With MACE-MPA-0 (machine-learned potential), we obtain for trigonal BeHg5Se2Te4 (No. 156) a modulus of rigidity (Hill average) of 14.62 GPa, a VRH-averaged elastic modulus E of 39.01 GPa, an elastic constant C11 of 59.81 GPa, an elastic constant C12 of 29.23 GPa, an elastic constant C13 of 24.62 GPa and an elastic constant C33 of 76.65 GPa. Calculations on monoclinic Nb2O5 (niobium(V) oxide) (No. 12) with PET-OMAD-S (machine-learned potential) (remark: doubtful: a label or description may not fit the structure that was computed) yield a modulus of rigidity (Hill average) of 21.56 GPa and a VRH-averaged elastic modulus E of 57.63 GPa. In experiments on Nb2O5 (P2/m), the shear modulus is 58.5 GPa (polycrystal, 295 K, sonic resonance). In experiments on Nb2O5 (phase not stated), the Young's modulus is 180 GPa (298 K).